Formula, Space group, Case, experimental value, Functional, Remark, Result
In₂CN₂O₂, "P6₃/mmc, hexagonal", -, -, BEEF-vdW, -, second-order elastic constant C33 176.5 GPa; second-order elastic constant C44 14.87 GPa; Poisson's ratio (Voigt–Reuss–Hill average) 0.431; aggregate compressional wave velocity VP 5.141 km/s; transverse elastic wave velocity in the polycrystal 1.787 km/s; Debye temperature ΘD from the average sound velocity 256.6 K
Ni7Ge, P-6m2, +2.4% biaxial strain in the (0001) plane, -, SevenNet-l3i5 (machine-learned potential), -, average volume per atom 11.4 A^3/atom
ordered Cs₁.₅Li₁.₅As, "R3̄m, rhombohedral", -, -, r2SCAN meta-GGA, -, formation energy from the elements -0.63 eV per atom
Li₂Ti₃VO₈, "P4₃32, cubic", -, -, PET-OMat-S (machine-learned potential), not the ground state, aggregate compressional wave velocity VP 7.374 km/s; transverse elastic wave velocity in the polycrystal 4.093 km/s; Debye temperature ΘD from the average sound velocity 612.9 K
Au2Pb3, P63/mmc, +1% biaxial strain in the (0001) plane, -, r2SCAN meta-GGA, -, a-axis lattice constant 4.802 Å; cell parameter along the c axis 13.60 Å; calculated density 12.41 g/cm3; mean distance to the closest neighbouring atom 2.933 Å; shortest Au–neighbor distance in the first coordination shell 2.843 Å; longest Au–neighbour distance in the first coordination sphere 3.116 Å
Cu2HPO4, P1, -, -, DFT (PBEsol), doubtful, harmonic average of the effective mass of holes over crystal directions 3.004 m₀
ReNiSn, "F4̄3m, cubic", -, -, PBEsol+SOC, -, mean density of states in a window of roughly ±0.2 eV centred on EF 1.220 states/eV per atom; max. atomic spin moment ms 1.343 μ_B; largest orbital moment magnitude on any atom 0.040 μ_B
RuWO₅, "C2/c, monoclinic", -, -, DFT (PBEsol), -, magnetic moment per atom 0.05 μ_B/atom
PdAu₄Ag, "F4̄3m, cubic", -, -, SevenNet-l3i5 (machine-learned potential), without LO-TO splitting, highest optical phonon frequency at Γ 232 cm⁻¹
Ti5Ir6Al, Immm, -, -, DFT (PBEsol), -, theoretical band gap 0.00 eV
C₆H₂Cl₂O₄, "P2₁/c, monoclinic", "(001)-plane biaxial strain: +2%, cell clamped out of plane", -, DFT-LDA, -, theoretical band gap 1.05 eV
Tl₄MnSnF₁₂, "R3̄m, rhombohedral", (0001) in-plane biaxial strain of -0.5%, -, DFT (PBEsol), doubtful, electron band mass 7.89 m₀
gupeiite (Fe₃Si), -, -, volume 11.24 Å³/atom (diffraction), MACE-MPA-0 (machine-learned potential), -, average volume per atom 11.2 A^3/atom
Cd₄Hg₂SeTe₅, "Cm, monoclinic", -, -, PET-OMat-S (machine-learned potential), -, average volume per atom 35.4 A^3/atom
Ca₄Zn₂N₂BiSb, "P4/mmm, tetragonal", ordered P4/mmm structure with 100% unlike-atom pairs, -, r2SCAN meta-GGA, -, average volume per atom 20.5 A^3/atom
Mo4VN4, I4/m, -, -, DFT (PBEsol), without LO-TO splitting, highest optical phonon frequency at Γ 574 cm⁻¹
Fe₅Zn, "Cmmm, orthorhombic", -, -, MACE-MPA-0 (machine-learned potential), -, formation energy from the elements 0.04 eV per atom
CO₂, "P4₂/mnm, tetragonal", initially P42/mnm, -, AFQMC, -, E_coh per atom 5.688 eV per atom
Sn₅Ge₁₀Pb, "P3m1, trigonal", (0001) in-plane biaxial strain of -1%, -, DFT (PBEsol), -, theoretical band gap 0.00 eV
rock-salt PbTe, Fm-3m, +1.2% shear strain between [110] and [001], "unstrained PbTe (rock salt, Fm-3m): band gap 0.19 eV (4 K, earlier experiment)", HISS, -, theoretical band gap 1.18 eV
orthorhombic KAlO₂, -, -, -, DD-r2SCANH, -, theoretical Eg (direct) 8.199 eV
ReRu2Sb, I4/mmm, -, -, DFT-LDA, without LO-TO splitting, highest optical phonon frequency at Γ 250 cm⁻¹
InAu₂Sb, "P4/mmm, tetragonal", "ε_[100] = -0.5%, uniaxial", -, HSE06 hybrid DFT, -, mean density of states in a window of roughly ±0.2 eV centred on EF 0.327 states/eV per atom; mean Fermi velocity ⟨vF⟩ 12.19 10⁵ m/s
Sc₂PtAl₄Ge₂, "I4/mmm, tetragonal", -, -, SevenNet-0 (machine-learned potential), -, average volume per atom 18.1 A^3/atom
Sc5CoGa4, P4/mmm, -1% biaxial strain in the (001) plane, -, MS-PBEl, -, magnetic moment per atom 0.07 μ_B/atom
YCrFeCoC, "Pmmm, orthorhombic", "(001)-plane biaxial strain: -4.5%, cell clamped out of plane", -, HISS, -, mean density of states in a window of roughly ±0.2 eV centred on EF 0.287 states/eV per atom; spin polarisation in the vicinity of the Fermi level -37.78 %; max. atomic spin moment ms 2.518 μ_B
Ag5FI4, I4/mmm, -, -, WC, -, average volume per atom 25.8 A^3/atom
BaIrPtO₆, "P312, trigonal", (0001) in-plane biaxial strain of +1%, -, r2SCAN meta-GGA, -, max. atomic spin moment ms 1.361 μ_B; energy difference ΔE with respect to the unstrained lattice 1.822 meV atom⁻¹; mean in-plane normal stress in the tension-positive convention 2.062 GPa
ordered In₁.₅Al₁.₅As₂Bi, "Cm, monoclinic", at the lattice parameters of In₃Al₃As₄Sb₂, -, DFT (PBEsol), -, theoretical band gap 0.00 eV
L21 MnRu₂Sb, -, -, -, HISS, -, average volume per atom 14.8 A^3/atom
CaHfN₂O₈, "P3̄, trigonal", -, -, MACE-MPA-0 (machine-learned potential), -, second-order elastic constant C11 88.03 GPa; second-order elastic constant C12 57.32 GPa; second-order elastic constant C13 47.27 GPa; second-order elastic constant C33 102.1 GPa; second-order elastic constant C44 2.39 GPa
CrNi₆Sb, "P4/mmm, tetragonal", -, -, PBEsol+DMFT, -, largest local d moment surviving at long times in the paramagnet 2.836 μ_B; largest instantaneous d-electron local moment 3.279 μ_B